Calculated properties

compound	space group	system	measured	functional	remark	ΔE_f [eV per atom]
Ni₃In	Pm3̄m	FM	Ni3In (P63/mmc): formation enthalpy = -46.93 kJ/mol (298.15 K, experimental value quoted from Schmid)	PBEsol	-	-0.06
ScInGaCrO₆	R3	-	-	LDA	doubtful: it includes the strain energy of another functional's geometry	-2.51
Mg₄Au₃In	R3̄m	-	-	PET-OMAD-S (machine-learned potential)	-	-0.47
FeCoPt₄Ni₄	P4mm	-	-	PBEsol	-	-0.07
LaAlS₃	R3̄c	-	-	r2SCAN	-	-1.81
BaMn2Ge2	I4/mmm	spins ferromagnetic	-	vdW-DF2	-	-0.26
InSn₃	I4̄2d	-	-	rMS-RPBEl	-	0.01
La3Cu2Ga4	C2/m	-	-	r²SCAN+SOC	doubtful: it includes the strain energy of another functional's geometry	-0.59
C22H12Se4	P-1	-	-	PET-OMat-S+D3(BJ) (machine-learned potential)	-	0.09
Pd₂PtCd₂O₈	C2/m	-	-	rSCAN	doubtful: it includes the strain energy of another functional's geometry	-0.83
In₄Al₃NSb₆	R3m	-	-	PBEsol	-	0.07
AgBi2PSe2	I-4m2	-	-	PBEsol	-	0.08
Zn₃STe₂	P3m1	-	-	PBEsol	-	-0.47
TiPt2S3Se3	R3	-	-	rev-vdW-DF2	-	-0.65
Zr₄Ag₃Pt₅Sn₄	P4̄3m	-	-	PET-OMat-S (machine-learned potential)	-	-0.54
Pd9CuSn2	P4/mmm	-	-	SOGGA	doubtful: it includes the strain energy of another functional's geometry	-0.36
ScSCl	Pmmn	-	-	r²SCAN+D3(BJ)	-	-2.37
Pb₂SnZr₃O₉	Cmmm	-	-	MACE-MPA-0 (machine-learned potential)	-	-2.50
Fe₄IrPd₃	P4/mmm	-	-	PET-OMat-S (machine-learned potential)	-	-0.05
LaAgZn₂	Fm3̄m	-	-	HSE06	doubtful: it includes the strain energy of another functional's geometry	-0.29
SnHfWS₆	P3m1	-	-	LDA	doubtful: it includes the strain energy of another functional's geometry	-0.90
Rb₂MgBr₂Cl₂	I4/mmm	-	-	PET-MAD-S 1.6 (machine-learned potential)	-	-2.16
Ti₂Co₃Al	R3̄m	-	-	PBEsol	-	-0.43
CCl₃F₃Si	C2/m	-	-	r²SCAN+SOC	doubtful: it includes the strain energy of another functional's geometry	-1.57